Computed values

IrCo2NiCu4 (space group P4/mmm)
functional: PET-OMat-S (machine-learned potential)
remark: without LO-TO splitting
highest Γ-point phonon frequency: 263 cm-1

tetragonal lanthanum silicide LaSi$_2$ (space group I4/mmm, #139)
functional: DFT-PBEsol
remark: without LO-TO splitting
highest Γ-point phonon frequency: 478 cm-1

hexagonal zirconium titanium germanide ZrTiGe$_2$ (space group P$\bar{6}$m2, #187)
functional: PET-OMAD-S (machine-learned potential)
remark: without LO-TO splitting
highest Γ-point phonon frequency: 298 cm-1

ZrPtS4, sheet, +2% uniaxial strain in its plane, at right angles to a shortest lattice vector
functional: SevenNet-0 (machine-learned potential)
remark: without LO-TO splitting
highest Γ-point phonon frequency: 317 cm-1

monoclinic GaNaP$_2$S$_7$ (space group C2, #5)
functional: PET-OMat-S (machine-learned potential)
remark: without LO-TO splitting
highest Γ-point phonon frequency: 573 cm-1

orthorhombic indium silver oxide InAgO (space group Cmme, #67)
functional: MACE-MPA-0 (machine-learned potential)
remark: without LO-TO splitting
highest Γ-point phonon frequency: 447 cm-1

hcp Au (space group P63/mmc)
functional: DFT-r2SCAN
remark: without LO-TO splitting
highest Γ-point phonon frequency: 139 cm-1

GeHf5N8 (space group Pm)
functional: PET-OMAD-S+D3(BJ) (machine-learned potential)
remark: without LO-TO splitting
highest Γ-point phonon frequency: 886 cm-1

rhombohedral zirconium tin nitride ZrSn$_2$N$_4$ (space group R3m, #160)
functional: DFT-PBEsol
remark: without LO-TO splitting
highest Γ-point phonon frequency: 766 cm-1

tetragonal Fe-Co-Pd compound Fe$_2$CoPd (space group P4/mmm, #123)
functional: DFT (LDA)
remark: without LO-TO splitting
highest Γ-point phonon frequency: 290 cm-1

GaAlAsSb (space group P3m1)
functional: DFT-PBE
remark: without LO-TO splitting
highest Γ-point phonon frequency: 343 cm-1

rhombohedral scandium indium nitride ScInN$_2$ (space group R$\bar{3}$m, #166), under uniaxial strain of -0.75% in the [0001] direction
functional: DFT-PBE
remark: without LO-TO splitting
highest Γ-point phonon frequency: 568 cm-1

half-Heusler CoTiAs (space group F$\bar{4}$3m, #216), under +1.5% shear between [001] and [110]
functional: PET-OMAD-S (machine-learned potential)
remark: without LO-TO splitting
highest Γ-point phonon frequency: 284 cm-1

orthorhombic titanium silicide TiSi (space group Cmmm, #65), under +3.38% shear between [010] and [001]
functional: DFT (LDA)
remark: without LO-TO splitting
highest Γ-point phonon frequency: 372 cm-1

hexagonal diamond Si, under uniaxial strain of +2.4% in the [0001] direction
functional: modified Tersoff (force field)
remark: without LO-TO splitting
highest Γ-point phonon frequency: 608 cm-1
measured: unstrained Si (4-layer polytype, P63/mmc): highest zone-centre phonon 516 cm⁻¹ (powder, Raman at room temperature)

LaB6 (space group Pm-3m)
functional: DFT-r2SCAN
remark: without LO-TO splitting
highest Γ-point phonon frequency: 1257 cm-1
measured: highest zone-centre phonon 1258 cm⁻¹ (A1g, highest Raman-active mode, Raman scattering)

rhombohedral Al$_2$PSb (space group R3m, #160)
functional: DFT-PBEsol
remark: without LO-TO splitting
highest Γ-point phonon frequency: 414 cm-1

tetragonal copper chloride CuCl (space group P4/nmm, #129)
functional: PBE+D3(BJ)
remark: without LO-TO splitting
highest Γ-point phonon frequency: 249 cm-1
measured: CuCl (F-43m): highest zone-centre phonon 173 cm⁻¹ (single crystal, 80 K, Raman)

tetragonal Nb-Ru-Co-Al compound NbRuCoAl (space group P4mm, #99), under uniaxial strain of +2% in the [001] direction
functional: DFT-PBE
remark: without LO-TO splitting
highest Γ-point phonon frequency: 348 cm-1

monoclinic barium lead zirconium oxide BaPbZr$_2$O$_6$ (space group Pm, #6)
functional: MACE-MPA-0 (machine-learned potential)
remark: without LO-TO splitting
highest Γ-point phonon frequency: 721 cm-1

trigonal Ga$_2$InP$_2$Sb (space group P3m1, #156)
functional: PET-MAD-S 1.6 (machine-learned potential)
remark: without LO-TO splitting
highest Γ-point phonon frequency: 348 cm-1

rhombohedral gallium aluminum nitride GaAlN$_2$ (space group R3m, #160)
functional: DFT-PBE
remark: without LO-TO splitting
highest Γ-point phonon frequency: 691 cm-1

CuAu-ordered AlGaAs$_2$, under uniaxial strain of -1% in the [001] direction
functional: GFN1-xTB (tight binding)
remark: without LO-TO splitting
highest Γ-point phonon frequency: 328 cm-1

L10 PtZn (space group P4/mmm), -0.5% biaxial strain in the (001) plane
functional: DFT-PBE
remark: without LO-TO splitting
highest Γ-point phonon frequency: 193 cm-1